Calculations on As replacing Se (site 2 of 4) in FeSb2Se4 (P-1, triclinic) (1/16 substitution) with HSE06 (remark: not the ground state) yield a total spin moment m_s of the cell of 11.02 Bohr magnetons and a maximum atom-resolved spin moment of 3.460 Bohr magnetons.
With HSE06, we obtain for the (100) surface of MoCr4 (I4/m) (9.7 Å film) a calculated electronic band gap of 0.0 eV.
Calculations on BaSrAg2Sn12 (I4/mmm) with PBEsol yield an atomic volume of 29 Å³ per atom.
With DD-r2SCANH, we obtain for Bi replacing Se (next to 4 Zn) in Cd2Zn2SSe3 (P3m1, trigonal) (1/12 substitution) (remark: doubtful: a missing or small moment may come from starting with too little spin, or none) a total spin moment m_s of the cell of 0.000 Bohr magnetons and a maximum atom-resolved spin moment of 0.000 Bohr magnetons.
Calculations on Zr8Si (I4/mmm, tetragonal) with r2SCAN yield a ΔH_f of -0.1 eV per atom.
With BEEF-vdW, we obtain for Hf3CuZn8 (Cm, monoclinic) an electronic DOS in a window of about ±0.4 eV centered on the Fermi energy of 0.612 states/eV per atom.
Calculations on Sr3GeN3 (R-3, rhombohedral) with LDA yield a calculated largest E_g near the Fermi energy of 0.448 eV and a calculated occupied-unoccupied gap of 0.280 eV.
With r2SCAN, we obtain for a neutral La-site vacancy (site 5 of 5) in La14InSn (P4/mmm, tetragonal) (periodic cell with 32 atoms) an average outward breathing displacement of the defect's nearest neighbours of -0.086 Å and a largest displacement magnitude among host-lattice atoms of 0.494 Å.
With HSE06, we obtain for SnGe3Se3Te (R3m, rhombohedral) a cell parameter a of 4.059 Å, a lattice parameter c of 42.91 Å, a crystallographic density D_x of 5.703 g/cm3, a ⟨d_NN⟩ of 2.734 Å and a shortest interatomic distance of 2.673 Å.
With PBEsol, we obtain for As replacing P in ScPSe (P4/nmm, tetragonal) (6.25% As-doped) a cell parameter a of 3.563 Å, a lattice parameter c of 8.260 Å and a volumetric strain based on volume per atom of 0.300 %.
Calculations on ordered In0.5Al0.5P (Cm, monoclinic) with PBEsol yield an average ε_∞ of 9.533 and a polarization-averaged long-wavelength refractive index of 3.088. Experimentally, In0.5Al0.5P (alloy, F-43m) has a refractive index of 2.9251 (film, at 1735.21 nm, spectroscopic ellipsometry at 1.735 µm).
With MGGAC, we obtain for MgFe2 (P63/mmc) an electronic DOS in a window of about ±0.4 eV centered on the Fermi energy of 0.700 states/eV per atom, a spin polarization near the Fermi level of -54.71 % and a maximum atom-resolved spin moment of 2.764 Bohr magnetons.
Calculations on SrPdAuAsSb (P4/nmm) with r2SCAN yield a cell parameter a of 4.668 Å, a lattice parameter c of 10.52 Å, a crystallographic density D_x of 8.518 g/cm3, a ⟨d_NN⟩ of 2.822 Å and a mean nearest-neighbour (NN) distance of antimony for a coordination number of 5 of 2.687 Å.
Calculations on Ga2AlAsTe3 (010) (Cm, monoclinic) (thickness t = 6.1 Å) with r2SCAN yield a surface energy of 0.4 J m-2.
With mBEEF, we obtain for scheelite-type BaWO4 (I41/a) a calculated electronic band gap of 5.2 eV.
With r2SCAN+rVV10, we obtain for neutral Te on the Nb site in 2H-niobium ditelluride (P63/mmc, hexagonal) (periodic cell with 24 atoms) an electronic DOS in a window of about ±0.4 eV centered on the Fermi energy of 0.579 states/eV per atom.
Calculations on ZrNi2In5 (100) (I4/mmm, tetragonal) (thickness t = 10.8 Å) with PBEsol yield an electronic DOS in a window of about ±0.2 eV centered on the Fermi energy of 0.547 states/eV per atom.
With MACE-MPA-0 (machine-learned potential), we obtain for a neutral N-site vacancy (next to 3 Hf and 1 Ti) in ordered Hf0.5Ti0.5N (R3m, rhombohedral) (relative to the pure elements, supercell of 28 atoms) a formation energy E_f of 3.4 eV.
With HSE12, we obtain for the (11-20) surface of Zr4SiC2P (P-6m2) (8.4 Å film) a calculated electronic band gap of 0.0 eV.
Calculations on a neutral Ga-on-Al antisite in Ba2GaAl (R3m) (28-atom cell, from the pure elements) with HSE06 (remark: doubtful: it includes the strain energy of another functional's geometry) yield a formation energy E_f of -0.3 eV.
With HISS, we obtain for Pt3Cu4 (I4/mmm) a calculated electronic band gap of 0.0 eV.
Calculations on ordered AlAs0.75Sb0.25 (Cm, monoclinic) with r2SCAN yield a ΔH_f of -0.5 eV per atom.
With PBEsol, we obtain for Y3ScAg2 (P4/mmm, tetragonal) an electronic DOS in a window of about ±0.2 eV centered on the Fermi energy of 1.016 states/eV per atom.
With MACE-MPA-0 (machine-learned potential), we obtain for a neutral Ga-site vacancy (site 4 of 4) in InGa4AsSb4 (Cm, monoclinic) (relative to the pure elements, supercell of 30 atoms) a formation energy E_f of 1.4 eV.
Calculations on Zr2Ti4CrN7 (I4/mmm, tetragonal) with HSE06 (remark: not the ground state) yield a maximum atom-resolved spin moment of 2.798 Bohr magnetons.
Calculations on neutral Ru on the Cu site in RuCo2Cu (P4/mmm, tetragonal) (periodic cell with 32 atoms) with PBEsol yield an average outward breathing displacement of the defect's nearest neighbours of 0.011 Å and a largest displacement magnitude among host-lattice atoms of 0.017 Å.
With PBEsol, we obtain for a neutral N interstitial defect in Ni3InSn5 (P6/mmm, hexagonal) (relative to the pure elements, supercell of 27 atoms) (remark: doubtful: it relaxed to a cell whose proportions differ from the given one's by over 8%) a formation energy E_f of 1.1 eV.
With PBEsol, we obtain for a neutral In-site vacancy in PdCu2In (P4/mmm, tetragonal) (relative to the pure elements, supercell of 32 atoms) a formation energy E_f of 1.7 eV.
With HSE06, we obtain for MgHg4STeSe3 (Pm) (remark: doubtful: it includes the strain energy of another functional's geometry) a formation energy referenced to the R3m phases of MgHg4SSe4 and MgHg4STe4 of 10.79 meV atom⁻¹.
Calculations on Se replacing P in HfTiAsP (P63mc, hexagonal) (1/8 substitution) with r2SCAN+rVV10 (remark: doubtful: it includes the strain energy of another functional's geometry) yield a substitution energy E_sub of 0.6 eV.
Calculations on ZnInAsSe (11-20) (R3m, rhombohedral) (thickness t = 8.3 Å) with r2SCAN yield an ionisation energy of 5.5 eV.
Calculations on a sheet of Ta2Se (P4/nmm) (3 layers) with r2SCAN+D3(BJ) yield a cleavage energy E_cl of 0.8 J m-2.